## trigonal ordered ZrS1.5Te0.5 [P3m1]
rev-vdW-DF2 results
density of states N(E) averaged over approximately E_F ± 0.2 eV: 0.255 states/eV per atom

## tetragonal CdSn3 [I4/mmm], on the lattice of InSn3
HSE06 results
remark: doubtful
density of states N(E) averaged over approximately E_F ± 0.2 eV: 0.559 states/eV per atom
Fermi velocity averaged over the Fermi surface: 9.822 10⁵ m/s

## tetragonal GaMg5Sn [P4/mmm]
LDA results
density of states N(E) averaged over approximately E_F ± 0.2 eV: 0.308 states/eV per atom

## cubic AsNb3 [Pm-3n]
BEEF-vdW results
remark: doubtful
density of states N(E) averaged over approximately E_F ± 0.2 eV: 0.578 states/eV per atom

## Zr2AlN [R3m], on the lattice of Zr2GaN
LDA results
density of states N(E) averaged over approximately E_F ± 0.2 eV: 0.415 states/eV per atom
Fermi velocity averaged over the Fermi surface: 4.336 10⁵ m/s

## Zn3AgCu2 [P4/mmm]
WC results
density of states N(E) averaged over approximately E_F ± 0.2 eV: 0.251 states/eV per atom

## Na2Pd3 [Immm]
r²SCAN results
density of states N(E) averaged over approximately E_F ± 0.2 eV: 0.442 states/eV per atom
Voigt–Reuss–Hill shear modulus: 14.93 GPa
isotropic Young's modulus in the Voigt–Reuss–Hill (VRH) scheme: 41.06 GPa
Voigt-Reuss-Hill Poisson ratio ν_VRH: 0.374
polycrystalline P-wave velocity: 3.526 km/s
shear sound speed (polycrystalline): 1.579 km/s

## tetragonal Ta2VW3 [P4/mmm], on the lattice of TiTa2W3
AM05 results
density of states N(E) averaged over approximately E_F ± 0.2 eV: 0.841 states/eV per atom

## rhombohedral CaSSeY [R3m], +3.6% shear strain between [0001] and [1-100]
optPBE-vdW results
density of states N(E) averaged over approximately E_F ± 0.2 eV: 0.375 states/eV per atom
Fermi velocity averaged over the Fermi surface: 5.842 10⁵ m/s
energy difference ΔE with respect to the unstrained lattice: 5.657 meV/atom
shear stress: 2.154 GPa

## Heusler MnCo2Si [Fm-3m], +1% biaxial strain in the (001) plane, other dimensions held
PBEsol results
density of states N(E) averaged over approximately E_F ± 0.2 eV: 0.311 states/eV per atom
Fermi velocity averaged over the Fermi surface: 5.008 10⁵ m/s
spin polarisation in the vicinity of the Fermi level: 99.04 %
largest local magnetic moment (spin contribution): 2.937 μB
energy difference ΔE with respect to the unstrained lattice: 3.506 meV/atom
⟨σ_∥⟩ (tension positive): 5.106 GPa
observed: unstrained MnCo2Si (Heusler, Fm-3m): ordered moment 3.57 μB (for Mn)

## orthorhombic Au3Ba2Si [Pmm2]
r²SCAN results
density of states N(E) averaged over approximately E_F ± 0.2 eV: 0.525 states/eV per atom
direction-averaged Drude plasma frequency: 3.131 eV
direction-averaged ρλ: 25.06 10⁻¹⁶ Ω m²

## orthorhombic IrSrZn [Imma]
r²SCAN results
density of states N(E) averaged over approximately E_F ± 0.2 eV: 0.604 states/eV per atom
direction-averaged Drude plasma frequency: 3.336 eV
direction-averaged ρλ: 19.26 10⁻¹⁶ Ω m²

## tetragonal FeMn2Ti3 [P4/mmm]
LDA results
density of states N(E) averaged over approximately E_F ± 0.2 eV: 0.901 states/eV per atom
largest local magnetic moment (spin contribution): 0.000 μB

## tetragonal Mo2VW3 [P4/mmm]
vdW-DF3-opt2 results
density of states N(E) averaged over approximately E_F ± 0.2 eV: 0.502 states/eV per atom

## D019 Fe3Sn, +5.4% shear strain between [11-20] and [0001]
HSE06 results
density of states N(E) averaged over approximately E_F ± 0.2 eV: 0.294 states/eV per atom
spin polarisation in the vicinity of the Fermi level: -18.75 %
largest local magnetic moment (spin contribution): 3.087 μB
energy difference ΔE with respect to the unstrained lattice: 4.213 meV/atom
shear stress: 1.865 GPa
observed: unstrained Fe3Sn (P63/mmc): ordered moment 2.27 μB (single crystal, for Fe, 2 K, SQUID saturation magnetisation per Fe)

## rhombohedral NiTi2V3 [R-3m]
AM05 results
density of states N(E) averaged over approximately E_F ± 0.2 eV: 0.943 states/eV per atom

## tetragonal RuZn2Zr2 [I4/mmm]
r²SCAN results
density of states N(E) averaged over approximately E_F ± 0.2 eV: 0.662 states/eV per atom
direction-averaged Drude plasma frequency: 2.912 eV
intraband plasma energy for polarisation parallel to the basal plane: 3.204 eV
Drude plasma frequency for light polarized along c: 2.212 eV
direction-averaged ρλ: 19.30 10⁻¹⁶ Ω m²
bulk resistivity × MFP, basal plane: 16.42 10⁻¹⁶ Ω m²

## Heusler Co2MnSn, -3% uniaxial strain along [110]
LDA results
density of states N(E) averaged over approximately E_F ± 0.2 eV: 0.367 states/eV per atom
Fermi velocity averaged over the Fermi surface: 4.826 10⁵ m/s
spin polarisation in the vicinity of the Fermi level: 66.81 %
largest local magnetic moment (spin contribution): 3.060 μB
observed: unstrained Co2MnSn (L2_1, Fm-3m): ordered moment 3.6 μB (for Mn)

## Ti6N2O [P-31m]
r²SCAN results
density of states N(E) averaged over approximately E_F ± 0.2 eV: 0.751 states/eV per atom

## orthorhombic GaNi2Zr2 [Cmmm]
LDA results
density of states N(E) averaged over approximately E_F ± 0.2 eV: 0.802 states/eV per atom

## orthorhombic Al5Ir [Pmmm]
vdW-DF-cx results
density of states N(E) averaged over approximately E_F ± 0.2 eV: 0.372 states/eV per atom

## trigonal CNb2 [P-3m1]
LDA results
density of states N(E) averaged over approximately E_F ± 0.2 eV: 0.489 states/eV per atom
Fermi velocity averaged over the Fermi surface: 2.894 10⁵ m/s

## rhombohedral AuFeO6Sr2 [R-3]
MVS results
remark: not the ground state
density of states N(E) averaged over approximately E_F ± 0.2 eV: 0.193 states/eV per atom
spin polarisation in the vicinity of the Fermi level: 6.62 %
largest local magnetic moment (spin contribution): 3.466 μB

## Ti2CN [I41/amd]
r2SCAN+SOC results
density of states N(E) averaged over approximately E_F ± 0.2 eV: 0.304 states/eV per atom

## orthorhombic PdV [Pmma]
PBEsol results
density of states N(E) averaged over approximately E_F ± 0.2 eV: 1.222 states/eV per atom
Fermi velocity averaged over the Fermi surface: 2.817 10⁵ m/s
direction-averaged Drude plasma frequency: 4.901 eV
direction-averaged ρλ: 7.434 10⁻¹⁶ Ω m²

## tetragonal Ir2LaZr2 [I4/mmm]
r²SCAN results
density of states N(E) averaged over approximately E_F ± 0.2 eV: 0.710 states/eV per atom

## tetragonal NNb2Ti [P4/nmm], on the lattice of HfNb2N
HSE06 results
density of states N(E) averaged over approximately E_F ± 0.2 eV: 0.510 states/eV per atom

## monoclinic ordered MgHfAs0.5P1.5 [Pm], at 3 GPa
r2SCAN+D3(BJ) results
density of states N(E) averaged over approximately E_F ± 0.2 eV: 0.139 states/eV per atom

## orthorhombic SiV5 [Cmmm]
r²SCAN results
density of states N(E) averaged over approximately E_F ± 0.2 eV: 0.839 states/eV per atom

## tetragonal Al3Cu4Mo [P4/mmm], on the lattice of MoRu4Al3
LDA results
density of states N(E) averaged over approximately E_F ± 0.2 eV: 0.678 states/eV per atom
spin polarisation in the vicinity of the Fermi level: 7.45 %
largest local magnetic moment (spin contribution): 0.175 μB

## tetragonal Au2HgSnTe4 [I-42m]
HSE06 results
density of states N(E) averaged over approximately E_F ± 0.2 eV: 0.028 states/eV per atom

## tetragonal Co2RuV [P4/mmm]
LDA (VWN) results
density of states N(E) averaged over approximately E_F ± 0.2 eV: 1.004 states/eV per atom
Fermi velocity averaged over the Fermi surface: 3.279 10⁵ m/s